With r2SCAN, we obtain for Ta4Mo2C5 [R-3m] a D_calc of 12.76 g cm⁻³, an energy relative to the most stable decomposition products of 20 meV atom⁻¹, a cohesive energy Ec of 7.90 eV per atom and an electronic DOS g(EF) of 0.33 per eV per atom.

With r2SCAN+rVV10, we obtain for SiSO4 [P1] an E_f of -2.0 eV per atom.

Calculations on NiMnAl2O6 [R3] with HSE06 yield an E_f of -2.3 eV per atom.

With HSE06, we obtain for K3Cu2Cl9 [C2/c] a theoretical energy gap of 1.7 eV.

With r2SCAN, we obtain for CaNi3Se4 [Imm2] an E_f of -0.8 eV per atom.

Calculations on Mn5Ga2O8 [I-42m] with r2SCAN+U yield a largest local moment of 4.02 μ_B, a magnetization of 0.00 T and an energy gain of the FM state over the most stable alternative spin configuration of -133 meV per magnetic atom.

Calculations on Ag2TeO2 [Pc] with r2SCAN+rVV10 yield a D_calc of 7.63 g cm⁻³, an energy relative to the most stable decomposition products of 57 meV atom⁻¹, a cohesive energy Ec of 3.52 eV per atom and an electronic DOS g(EF) of 0.12 per eV per atom.

Calculations on Cs2CoO3 [Cmcm] with HSE06 yield a theoretical direct band gap of 3.05 eV.

Calculations on Cu5AlO3S [Cmc21] (no spin) with r2SCAN+rVV10 yield an E_f of -1.0 eV per atom.

With r2SCAN, we obtain for TaCrC [Cm] a largest local moment of 3.29 μ_B, a magnetization of 0.00 T and a modulus of the electron spin polarization P(EF) of 0.00 %.

Calculations on FeSi2 (iron disilicide) [P4/mmm] with r2SCAN yield a cell volume per atom of 12 Å³ per atom. Experiment gives FeSi2 (P4/mmm) a volume of 12.88 Å³/atom (diffraction).

Calculations on ZrTi3Mn8 [P3m1] with r2SCAN yield a bulk modulus of 84 GPa.